Simulation summary

MACE-MPA-0 (machine-learned potential) gives Ag3Pt4Rh (P3m1) an elastic tensor component C44 of 25.02 GPa, a Voigt-Reuss-Hill Poisson ratio ν_VRH of 0.383, a v_L (polycrystal) of 3.664 km/s, a v_t (polycrystal) of 1.599 km/s and a Debye temperature from elastic constants of 212.0 K.
PET-OMat-S+D3(BJ) (machine-learned potential) gives Cd6S5Te (R3) (+1% uniaxial strain along [1-100]) a cell volume per atom of 26.7 A^3/atom.
PET-OMat-S (machine-learned potential) gives CoIrSc2 (P4/mmm) (P4/mmm atomic arrangement with 67% mixed pairs) a cell volume per atom of 16.2 A^3/atom.
AM05 gives pentatitanium trisilicide (P63/mcm) a N(E) within ~0.4 eV of E_F of 0.692 states/eV per atom.
r²SCAN+rVV10 predicts that S2Se4W3 (P3m1) (+0.5% strain applied along the [11-20] axis) has a reciprocal of the direction-averaged inverse hole effective mass of 0.867 mₑ, a strain energy E_s of 0.302 meV per atom and a tension-positive uniaxial stress of 1.005 GPa.
SCAN+rVV10 gives Al2NiRh (Fm-3m) a N(E) within ~0.2 eV of E_F of 0.580 states/eV per atom and an average band velocity magnitude at E_F of 5.046 10⁵ m/s.
r²SCAN gives S5SnSr4 (I4/m) a cell volume per atom of 27.1 A^3/atom.
r²SCAN gives CdPb3Se4 (P4/mmm) (biaxial ε_∥ = +2%, (100) plane) a cell volume per atom of 28.8 A^3/atom.
r²SCAN gives tetragonal silver indium sulfide (biaxial ε_∥ = +2.25%, (001) plane) a cell volume per atom of 24.8 A^3/atom. Experiment gives unstrained AgInS2 (I-42d) a volume of 24.16 Å³/atom (diffraction).
r²SCAN gives CaMn2O3 (Immm) a total magnetic moment per atom of 1.67 μB/atom.
GGA-PBEsol predicts that potassium hexachlorotantalate(IV) (Fm-3m) (biaxial ε_∥ = +0.5%, (110) plane) has a cell volume per atom of 25.9 A^3/atom. When unstrained K2TaCl6 (Fm-3m) is measured, the volume is 27.72 Å³/atom (293 K, diffraction).
r²SCAN gives OSc6 (P-31m) (biaxial ε_∥ = -3.6%, (0001) plane) a cell volume per atom of 20.0 A^3/atom.